Calculated properties

At the DFT (PBEsol) level, Pt₂STe(010) (P2₁/m) (film thickness 5.7 Å) shows a mean nearest-neighbour distance of 2.373 angstrom, a slab thickness between the outermost nuclei of 4.440 angstrom and a minimum interatomic distance of 2.251 angstrom.

At the DFT (PBE) level, a hafnium substitutional on titanium (Hf_{Ti}) in Ti₂Nb₃N₅ (P-6m2) (16.7% Hf doping) shows a density of electronic states g(E) within roughly 0.4 eV on either side of the Fermi level of 0.424 states/eV per atom.

At the DFT (PBEsol) level, a cadmium substitutional on indium (Cd_{In}) (site 2 of 2) in In₂GaP₃ (P3m1) (1/8 substitution) shows a ΔE_sub of 0.90 eV.

At the DFT (PBE) level, Fe₅Ni (Cmmm) shows a spin polarization P close to the Fermi level of -59.04 %, a largest local magnetic moment (spin contribution) of 2.684 μB, a polycrystalline shear modulus in the Voigt-Reuss-Hill approximation of 72.78 GPa, a Young's modulus (Voigt–Reuss–Hill average) of 192.2 GPa, a Poisson's ratio (Hill) of 0.320 and a polycrystalline longitudinal elastic wave velocity vl of 5.866 km/s.

When bulk LaAlO3 (R-3c) is measured, the band gap is 5.6 eV (single crystal, optical measurement). At the PBE0 level, rhombohedral lanthanum aluminate(11-20) (film thickness 8.0 Å) shows a calculated smallest direct gap of 6.118 eV.

At the vdW-DF-cx level, the (001) surface of rock-salt PbTe (Fm-3m) (9.6 Å film) (remark: doubtful: it includes the strain energy of another functional's geometry) shows an E_surf of 0.39 J/m².

At the DFT (PBE) level, FeCoB₂(010) (Pmc2₁) (film thickness 11.8 Å) shows a total magnetic moment per atom of 0.44 μB/atom.

At the DFT (PBE) level, a neutral titanium vacancy (V_{Ti}) (site 1 of 2) in ZrTi₃O₈ (C222) (simulation box of 36 atoms) shows an average nearest-neighbor outward relaxation at the defect site of 0.363 angstrom and a max. displacement of host atoms of 1.405 angstrom.

At the DFT (PBEsol) level, ScTaGe₂Te₂ (P4mm) shows a density of electronic states g(E) within roughly 0.4 eV on either side of the Fermi level of 0.314 states/eV per atom.

At the PET-OMat-S (machine-learned potential) level, a neutral niobium self-interstitial (Nbᵢ) in niobium phosphide (I4₁md) (36-atom host supercell, P-rich regime) shows an E_f of 6.66 eV.

According to MACE-MPA-0 (machine-learned potential), a neutral platinum vacancy (V_{Pt}) (next to 6 Te) in PtSTe (P-3m1) (24-atom cell, chemical potentials of the pure elements) (remark: doubtful: it includes the strain energy of another functional's geometry) has an E_f of 1.11 eV.

At the PET-OMat-S (machine-learned potential) level, InBP₂ (P3m1) shows a polycrystalline shear modulus in the Voigt-Reuss-Hill approximation of 43.69 GPa, a Young's modulus (Voigt–Reuss–Hill average) of 110.9 GPa, an elastic stiffness coefficient c11 of 113.1 GPa, an elastic stiffness coefficient c12 of 34.72 GPa, an elastic stiffness coefficient c13 of 65.05 GPa and an elastic stiffness coefficient c33 of 225.5 GPa.

At the DFT (r2SCAN) level, a neutral C interstitial in GeSi2C2Sn (I-4m2) (54-atom cell) shows a density of electronic states g(E) within roughly 0.4 eV on either side of the Fermi level of 0.103 states/eV per atom.

At the SevenNet-0 (machine-learned potential) level, ScTi3N4 (Pm-3m) shows a formation energy per atom of -1.82 eV per atom.

At the r²SCAN+D4 level, the (0001) surface of corundum-type In2O3 (R-3c) (9.7 Å film) (remark: doubtful: it includes the strain energy of another functional's geometry) shows an E_surf of 1.52 J/m².

According to DFT (PBE), B1 lanthanum monosulfide has a density of electronic states g(E) within roughly 0.4 eV on either side of the Fermi level of 0.557 states/eV per atom, a Drude plasma energy ħω_p averaged over directions of 5.677 eV and an orientationally averaged ρλ figure of merit of 11.20 10⁻¹⁶ Ω m².

As measured, Sc (hcp, P63/mmc) has a work function of 3.5 eV. According to DFT (PBEsol), the (10-10) surface of hcp Sc (P63/mmc) (14.4 Å film) has a workfunction of 3.57 eV.

According to r²SCAN+rVV10, TaW2ZrSe8 (Pmm2) has a density of electronic states g(E) within roughly 0.4 eV on either side of the Fermi level of 0.415 states/eV per atom.

At the DFT (PBEsol) level, Zn substituting for Ga in InGa (Pm-3m) (1 in 16) (remark: doubtful) shows a density of electronic states g(E) within roughly 0.4 eV on either side of the Fermi level of 0.455 states/eV per atom.

At the MACE-MPA-0 (machine-learned potential) level, TlGaAl₂ (P2/m) shows an energy relative to the composition-weighted average of GaAl and TlAl in their R-3m forms of 67.88 meV/atom.

When SiO2 (amorphous) is measured, the mean surface energy is 0.27 J/m² (surface enthalpy). At the DFT (r2SCAN) level, the (110) surface of stishovite (SiO2) (P42/mnm) (8.9 Å film) shows an E_surf of 1.55 J/m².

At the DFT (LDA) level, MnSiSb₂(11-20) (P3m1) (film thickness 8.1 Å) shows a workfunction of 4.84 eV.

According to DFT (PBE), Zn substituting for B in low-pressure Mg3BN3 (1 in 8) has a lattice parameter along the a axis of 3.563 angstrom, a cell length c of 16.36 angstrom, an average distance from the dopant site to its 2 nearest neighbors of 1.793 angstrom and a ΔV_atom/V_atom of 1.324 %.

According to DFT (PBEsol), SnGe₃Te₄(010) (Cm) (film thickness 10.6 Å) has an ionisation energy of 4.62 eV.

According to hybrid DFT (HSE06), CsRbKCrF₆ (F-43m) (remark: doubtful: it includes the strain energy of another functional's geometry) has an energy relative to the composition-weighted average of Cs₂KCrF₆ and Rb₂KCrF₆ in their Fm-3m forms of 1.731 meV/atom.

According to rSCAN, HfTiBN (R3m) has a density of electronic states g(E) within roughly 0.4 eV on either side of the Fermi level of 0.225 states/eV per atom.

According to DFT (PBE), a sheet of ScSbSe₂Te (remark: doubtful) has an ionisation energy of 6.05 eV.

At the SevenNet-0 (machine-learned potential) level, MgMnMo₂N₄ (P-3m1) shows an elastic stiffness coefficient c44 of 57.18 GPa and a Poisson's ratio (Hill) of 0.363.

According to DFT (PBE), a neutral antimony vacancy (V_{Sb}) (next to 3 Se and 3 Te) in a sheet of GeSb₂SeTe₃ (simulation box of 28 atoms) has a calculated maximum bandgap in the neighbourhood of the Fermi energy of 0.389 eV and a calculated occupied-unoccupied gap of 0.000 eV.

According to DFT (PBE), a neutral Al vacancy in In2AlN3 (Cmc21) (24-atom cell) has an average nearest-neighbor outward relaxation at the defect site of 0.306 angstrom and a max. displacement of host atoms of 0.331 angstrom.

At the SevenNet-0 (machine-learned potential) level, HfZrCN(010) (P2₁/m) (film thickness 8.1 Å) shows an E_surf of 2.58 J/m².

At the r²SCAN+D4 level, a neutral indium self-interstitial (Inᵢ) in In₅BN₆ (Cm) (36-atom cell, chemical potentials of the pure elements) shows an E_f of 4.00 eV.